Computed values

Au-Ag-In compound AuAgIn [R3m, no. 160], (11-20) surface plane, d_slab = 6.2 Å / r²SCAN / theoretical bandgap energy 0.0 eV
3C-carborundum (110), 13.9-Å-thick slab passivated with hydrogen / HSE06@PBE / theoretical bandgap energy 2.6 eV; vs observed: bulk SiC (3C, F-43m): band gap 2.36 eV (approximate)
B1 zinc monoxide / PBE+D4 / theoretical bandgap energy 0.8 eV; vs observed: ZnO (P63mc): band gap 3.37 eV (powder, 10 K, photoluminescence)
ordered WSe1.5Te0.5 [Pmn2_1, no. 31], free-standing 2D crystal, 1 ML / HSE06@PBE / theoretical bandgap energy 2.0 eV